PtNi2Zn (I-4m2) by MACE-MPA-0 (machine-learned potential) (remark: without LO-TO splitting) => top zone-centre optical mode 228 1/cm
BaGeTeO$_{6}$ (P$\bar{6}$c2, No. 188) by PBEsol (remark: without LO-TO splitting) => top zone-centre optical mode 708 1/cm
Zn$_{2}$Hg$_{2}$CdSe$_{5}$ (I$\bar{4}$m2, No. 119) by r2SCAN (remark: without LO-TO splitting) => top zone-centre optical mode 214 1/cm
GaAl$_{3}$Au$_{4}$Mg$_{4}$ (P$\bar{4}$3m, No. 215) by HSE06 (remark: without LO-TO splitting) => top zone-centre optical mode 278 1/cm
Ga$_{3}$LiAs$_{2}$Te$_{2}$ (P$\bar{4}$m2, No. 115) by PET-OMat-S (machine-learned potential) (remark: without LO-TO splitting) => top zone-centre optical mode 347 1/cm
SrNiP (P-6m2), on the lattice of SrPtP by r2SCAN (remark: without LO-TO splitting) => top zone-centre optical mode 224 1/cm
Zn$_{2}$BeHgS$_{2}$Se$_{2}$ (P2, No. 3) by r2SCAN (remark: without LO-TO splitting) => top zone-centre optical mode 459 1/cm
B1 YN, +1.5% uniaxial strain along [001] by PBEsol (remark: without LO-TO splitting) => top zone-centre optical mode 210 1/cm
FeLiF$_{6}$ (R$\bar{3}$, No. 148) by HSE06 (remark: without LO-TO splitting) => top zone-centre optical mode 685 1/cm
Hg2SnGeAs4 (I-42m) by LDA (remark: without LO-TO splitting) => top zone-centre optical mode 253 1/cm
Pb$_{2}$AlYMg (P3m1, No. 156) by PET-OMat-S (machine-learned potential) (remark: without LO-TO splitting) => top zone-centre optical mode 215 1/cm
2H-SnS2 (P-3m1), +1.6% biaxial strain in the (10-10) plane, other dimensions held by CHGNet 0.3.0+D3(BJ) (machine-learned potential) (remark: without LO-TO splitting) => top zone-centre optical mode 243 1/cm [experiment: unstrained SnS2 (P-3m1): highest zone-centre phonon 339 cm⁻¹ (single crystal, room-temperature far-infrared reflectivity)]
Cs3Rb2AgSb2 (R-3m) by r2SCAN (remark: without LO-TO splitting) => top zone-centre optical mode 179 1/cm
VTlK$_{2}$Se$_{4}$ (I$\bar{4}$2m, No. 121), -1% uniaxial strain along [001] by HSE06 (remark: without LO-TO splitting) => top zone-centre optical mode 382 1/cm
ordered Hf$_{0.5}$Ti$_{0.5}$Zn (P4mm, No. 99) by HSE06 (remark: without LO-TO splitting) => top zone-centre optical mode 252 1/cm
InLuB$_{2}$O$_{6}$ (R$\bar{3}$, No. 148) by PBEsol (remark: without LO-TO splitting) => top zone-centre optical mode 1222 1/cm
BaLaNO (R3m), +1% biaxial strain in the (10-10) plane by r2SCAN (remark: without LO-TO splitting) => top zone-centre optical mode 449 1/cm
Al$_{3}$Rh$_{2}$Mn (P4/mmm, No. 123), -0.75% biaxial strain in the (001) plane by HSE06 (remark: without LO-TO splitting) => top zone-centre optical mode 397 1/cm
BiAgRb$_{2}$Cl$_{6}$ (Fm$\bar{3}$m, No. 225) by PBEsol (remark: without LO-TO splitting) => top zone-centre optical mode 282 1/cm
CdMnIn$_{2}$F$_{6}$ (Fm$\bar{3}$m, No. 225), on the lattice of In2MnZnF6 by HSE06 (remark: without LO-TO splitting) => top zone-centre optical mode 553 1/cm
MoHf$_{2}$SiC$_{4}$ (P3m1, No. 156), +1.5% uniaxial strain along [1-100] by PET-OMAD-S (machine-learned potential) (remark: without LO-TO splitting) => top zone-centre optical mode 741 1/cm
InKS (P2$_{1}$/m, No. 11), +1% biaxial strain in the (001) plane by r2SCAN (remark: without LO-TO splitting) => top zone-centre optical mode 223 1/cm
ScNiF6 (R-3) by HSE06 (remark: without LO-TO splitting) => top zone-centre optical mode 650 1/cm
Ba3Hf2O7 (I4/mmm) by r2SCAN (remark: without LO-TO splitting) => top zone-centre optical mode 673 1/cm
CaCl2-type PtO$_{2}$ by SG4 (remark: without LO-TO splitting) => top zone-centre optical mode 708 1/cm [experiment: PtO2 (α, P-3m1): highest zone-centre phonon 560 cm⁻¹ (Eg, highest of Raman-active modes only, Raman scattering)]
Ca6ZrSe8 (Fm-3m), -1.2% biaxial strain in the (111) plane by r2SCAN (remark: without LO-TO splitting) => top zone-centre optical mode 268 1/cm
WC-type MoP, +3% biaxial strain in the (11-20) plane by HSE03 (remark: without LO-TO splitting) => top zone-centre optical mode 396 1/cm [experiment: unstrained MoP (P-6m2): highest zone-centre phonon 409 cm⁻¹ (single crystal, Raman at room temperature)]
Ti4Mo3Ir (Pmmm) by PBEsol (remark: without LO-TO splitting) => top zone-centre optical mode 277 1/cm
MnIn2S2Se2 (P1), on the lattice of MnGa2S2Se2 by HSE06 (remark: without LO-TO splitting) => top zone-centre optical mode 342 1/cm
Rb2AuCl (Cmcm), +2.4% uniaxial strain along [010], other dimensions held by PBEsol (remark: without LO-TO splitting) => top zone-centre optical mode 135 1/cm
HfPdCuSn2 (I-4m2) by PET-OMat-S (machine-learned potential) (remark: without LO-TO splitting) => top zone-centre optical mode 213 1/cm
ZnCaO$_{2}$ (P$\bar{4}$m2, No. 115) by PBEsol (remark: without LO-TO splitting) => top zone-centre optical mode 477 1/cm